DFT results

compound & space group & case & method & volume [Å³/atom] & experiment \\
\hline
Ga1 O1 & R3m, no. 160 & - & PBE & 14.3 & - \\
Dy1 Fe10 Re2 & Immm, no. 71 & - & PBE & 13.1 & - \\
Ge2 La1 Ni2 & I4/mmm, no. 139 & +0.5% uniaxial strain along [001] & PBEsol & 16.9 & - \\
β-NbRu & - & - & PBE & 16.0 & volume 16.14 Å³/atom (diffraction) \\
As3 Ga7 P4 & R3m, no. 160 & - & GFN1-xTB (tight binding) & 23.1 & - \\
cubic CaMoO$_3$ & - & - & PBEsol & 12.0 & CaMoO3 (Pnma): volume 11.84 Å³/atom (diffraction) \\
Au4 Pd1 & C2/m, no. 12 & +1.5% biaxial strain in the (010) plane & EAM (force field) & 16.7 & - \\
Ba2 O6 Sc1 Ta1 & P4/mmm, no. 123 & -1.2% biaxial strain in the (001) plane & PET-OMat-S (machine-learned potential) & 14.2 & - \\
Ni6 Pt1 Sn4 Tb2 & R$\bar{3}$m, no. 166 & - & PBE & 17.9 & - \\
As1 Li2 O12 Sb1 Sr6 & R$\bar{3}$, no. 148 & -1.6% biaxial strain in the (11-20) plane & PBEsol & 13.1 & - \\
InGaNAs & I212121 & - & PBE+D3(BJ) & 19.3 & - \\
Ta3NbC4 & Pmm2 & - & LDA & 11.1 & - \\
MoIn4 & Immm & at 2 GPa & PET-OMat-S (machine-learned potential) & 23.8 & - \\
B1 Na1 Te2 & Amm2, no. 38 & - & PBE & 32.1 & - \\
Ag2 As2 Sr1 & I4/mmm, no. 139 & - & PBE & 22.8 & - \\
Mg1 Se3 Zn2 & P3m1, no. 156 & - & PBE & 25.2 & - \\